NiTeO4 (P2_1/c, no. 14) by HSE06 -> calculated minimum vertical gap between the valence and conduction bands 2.83 eV, theoretical density 6.32 g/cm^3, formation energy ΔEcp relative to the most competing phases -58 meV atom⁻¹
SrBi4Te7 (P-3m1, no. 164) by HSE06 -> calculated minimum vertical gap between the valence and conduction bands 0.80 eV, calculated band-gap energy (incl. SOC) 0.00 eV
SnS3 (P2_1/m, no. 11) by optB86b-vdW -> calculated minimum vertical gap between the valence and conduction bands 0.34 eV
AgCuCdSiSe4 (I-4, no. 82) by HSE06 -> calculated minimum vertical gap between the valence and conduction bands 1.72 eV
Bi2GeTe4 (R-3m, no. 166) by HSE06 -> calculated minimum vertical gap between the valence and conduction bands 1.03 eV [experimental value: band gap = 0.18 eV]
Li2ZnSnS4 (I-42m) by HSE06+D3 -> calculated minimum vertical gap between the valence and conduction bands 3.10 eV, calculated band-gap energy (incl. SOC) 3.07 eV, theoretical density 3.37 g/cm^3, formation energy ΔEcp relative to the most competing phases 12 meV atom⁻¹ [experimental value: Li2ZnSnS4 (Pc): band gap = 2.87 eV (powder, diffuse reflectance); Li2ZnSnS4 (phase not stated): density = 3.173 g/cm³ (calculated from X-ray cell)]
CdZn4Se4S (Imm2, no. 44) by HSE06 -> calculated minimum vertical gap between the valence and conduction bands 2.24 eV, calculated band-gap energy (incl. SOC) 2.12 eV, theoretical density 5.08 g/cm^3, formation energy ΔEcp relative to the most competing phases 13 meV atom⁻¹
Cu2ZnSiTe4 (I-42m, no. 121) by HSE06+D3 -> calculated minimum vertical gap between the valence and conduction bands 1.30 eV, calculated band-gap energy (incl. SOC) 0.95 eV, theoretical density 5.95 g/cm^3, formation energy ΔEcp relative to the most competing phases -7 meV atom⁻¹ [experimental value: band gap = 1.47 eV (stannite, 300 K, direct), band gap = 1.47 eV (tetragonal), density = 5.77 g/cm³ (stannite, 300 K, X-ray)]
CdGaSbS (R3m, no. 160) by HSE06 -> calculated minimum vertical gap between the valence and conduction bands 0.90 eV, calculated band-gap energy (incl. SOC) 0.68 eV
Sr2Mn2O5 (Pbam, no. 55) by HSE06 -> calculated minimum vertical gap between the valence and conduction bands 3.15 eV
LiAlTe2 (I-42d) by HSEsol -> calculated minimum vertical gap between the valence and conduction bands 2.96 eV, calculated band-gap energy (incl. SOC) 2.72 eV, theoretical density 4.11 g/cm^3, formation energy ΔEcp relative to the most competing phases -55 meV atom⁻¹
CaFeO(AsO4) (P212121) by HSE06 -> calculated minimum vertical gap between the valence and conduction bands 3.42 eV, theoretical density 4.09 g/cm^3, formation energy ΔEcp relative to the most competing phases 51 meV atom⁻¹
ScInTe3 (R3m, no. 160) by r2SCAN -> calculated minimum vertical gap between the valence and conduction bands 1.00 eV, calculated band-gap energy (incl. SOC) 0.59 eV
Ga3SiCN3 (P3m1, no. 156) by HSE06 -> calculated minimum vertical gap between the valence and conduction bands 3.52 eV, calculated band-gap energy (incl. SOC) 3.52 eV
BiInTe (P21/m) by HSE06 -> calculated minimum vertical gap between the valence and conduction bands 0.99 eV, calculated band-gap energy (incl. SOC) 0.33 eV
lithium indium oxide (I4_1/amd, no. 141) by HSE06 -> calculated minimum vertical gap between the valence and conduction bands 4.11 eV, calculated band-gap energy (incl. SOC) 3.39 eV [experimental value: band gap = 4.0 eV (tetragonal, powder, UV-vis diffuse reflectance)]